Calculated properties

3R-niobium disulfide [R3m, No. 160] by HSEsol → density of states within about 0.2 eV of the Fermi level 0.734 states/eV per atom, mean Fermi velocity 2.805 10⁵ m/s
MgAl2Se4 [P-42m, No. 111] by r2SCAN+D3(BJ)-ATM → volume 24.9 Å³/atom
Ca6HfSe8 [Fm-3m, No. 225] by DFT (PBEsol) → hole mass (harmonic mean over directions) 0.456 m_e, shear modulus (Hill average) 30.19 GPa, Young's modulus (Hill average) 74.25 GPa, elastic constant C11 101.7 GPa, elastic constant C12 17.80 GPa, elastic constant C44 24.18 GPa
Mn2Fe2Ni [I4mm, No. 107], uniaxially strained by +1% along [001], zero transverse strain by DFT (PBEsol) (remark: doubtful; without LO-TO splitting) → highest zone-center phonon frequency 306 cm-1
CoSi (cobalt monosilicide) [Immm, No. 71], [010]–[001] shear strain: +3.38% by HSE06 hybrid DFT (remark: without LO-TO splitting) → highest zone-center phonon frequency 522 cm-1; vs expt.: unstrained CoSi (P213): highest zone-centre phonon 420 cm⁻¹ (single crystal, infrared reflectivity)
In2BiSbS6 [Pmn21, No. 31] by SOGGA → formation energy -0.47 eV/atom
Hf2TiSb [P4/mmm, No. 123] by PET-OMat-S (machine-learned potential) → bulk modulus 112 GPa
CuNiCrS4 [I222, No. 23] by DFT-LDA → density of states within about 0.4 eV of the Fermi level 0.563 states/eV per atom
MnP-type ruthenium monophosphide by DFT (PBEsol) → volume 13.2 Å³/atom
tetragonal tungsten(VI) oxide [P4/ncc, No. 130], -1% biaxial strain parallel to (001) by r2SCAN meta-GGA → lattice constant a 5.168 Å, lattice constant c 7.982 Å, density 7.222 g/cm³, mean distance to the nearest neighbour 1.814 Å, longest distance from O to its first shell of neighbours 1.892 Å, strain normal to the (001) plane 0.444 %; vs expt.: unstrained WO3 (P4/ncc): a = 5.288, c = 7.863 Å (diffraction); unstrained WO3 (monoclinic, P21/c): density 7.2 g/cm³
CGe2Si2 [R3m] by HISS → volume 16.6 Å³/atom
La4Se3SPo2 [Cm] by DFT (PBEsol) → bulk modulus 52 GPa
CsCl-type PdCu by HISS → volume 13.5 Å³/atom; vs expt.: volume 13.34 Å³/atom (diffraction)
HgAs2 [Fmmm, No. 69] by rMS-RPBEl → volume 25.0 Å³/atom
VS2 [P42/mnm] by PBEsol+DMFT → largest lasting moment of a d shell in the paramagnet 0.403 μB, largest instantaneous moment of a d shell 1.828 μB, mass enhancement of the quasiparticles 1.406
Sr2Co3O5 [Immm, No. 71] by mBEEF (remark: doubtful: it includes the strain energy of another functional's geometry) → formation energy -1.78 eV/atom